Simulation summary

* Ba3Mg3In2Ga [P-62m], +2% (11-20) biaxial strain: AM05 density of electronic states g(E) within roughly 0.2 eV on either side of the Fermi level 0.927 states/eV per atom
* Pt7Pd [Fm-3m]: WC density of electronic states g(E) within roughly 0.2 eV on either side of the Fermi level 1.898 states/eV per atom
* Mo4IrPt2Ni [Amm2]: TM density of electronic states g(E) within roughly 0.2 eV on either side of the Fermi level 0.964 states/eV per atom
* CaPdP [P63/mmc]: vdW-DF-C09 density of electronic states g(E) within roughly 0.2 eV on either side of the Fermi level 0.618 states/eV per atom
* Mo6RhPd [Pm-3]: PBEsol density of electronic states g(E) within roughly 0.2 eV on either side of the Fermi level 1.155 states/eV per atom, G_VRH 90.05 GPa, Young's modulus (Voigt–Reuss–Hill average) 243.7 GPa, elastic constant C11 504.2 GPa, elastic constant C12 163.5 GPa, elastic constant C44 57.05 GPa
* HfTi3Si2 [Fmm2]: PBEsol density of electronic states g(E) within roughly 0.2 eV on either side of the Fermi level 0.505 states/eV per atom
* BaPbNCl [Pmm2], at 1.5 GPa: HSE06 density of electronic states g(E) within roughly 0.2 eV on either side of the Fermi level 0.175 states/eV per atom, average Fermi velocity 3.373 10⁵ m/s
* TiTaCu5Pt [Pmm2], -3.6% biaxial strain in the (001) plane: r2SCAN density of electronic states g(E) within roughly 0.2 eV on either side of the Fermi level 0.638 states/eV per atom, mean biaxial stress (tension positive) -9.309 GPa
* ZrSe3 [Cmcm], at 4 GPa: GFN1-xTB (tight binding) density of electronic states g(E) within roughly 0.2 eV on either side of the Fermi level 0.456 states/eV per atom
* Zr4TaC5 [I4/m]: HSEsol+SOC density of electronic states g(E) within roughly 0.2 eV on either side of the Fermi level 0.149 states/eV per atom
* AuSi4As2 [C2/m]: optB88-vdW density of electronic states g(E) within roughly 0.2 eV on either side of the Fermi level 0.283 states/eV per atom
* LiGaSTe [P3m1]: SG4 density of electronic states g(E) within roughly 0.2 eV on either side of the Fermi level 0.304 states/eV per atom
* CaFe2C2 [I4/mmm], at 4 GPa: MS2 density of electronic states g(E) within roughly 0.2 eV on either side of the Fermi level 0.517 states/eV per atom
* ZrAu4 [I4/m], -1% biaxial strain in the (001) plane: HSEsol+SOC density of electronic states g(E) within roughly 0.2 eV on either side of the Fermi level 0.271 states/eV per atom, strain energy 1.464 meV atom⁻¹, mean biaxial stress (tension positive) -1.284 GPa
* LaAu6Si2 [P4/mmm]: rev-vdW-DF2+U density of electronic states g(E) within roughly 0.2 eV on either side of the Fermi level 0.356 states/eV per atom
* Fe3Pt [Immm]: mBEEF density of electronic states g(E) within roughly 0.2 eV on either side of the Fermi level 0.606 states/eV per atom, average Fermi velocity 4.071 10⁵ m/s, spin polarization around the Fermi energy -59.57 %, highest spin moment of any atom 2.878 Bohr magnetons; vs experimental value: Fe3Pt (Pm-3m): ordered moment = 2.7 μB (for Fe)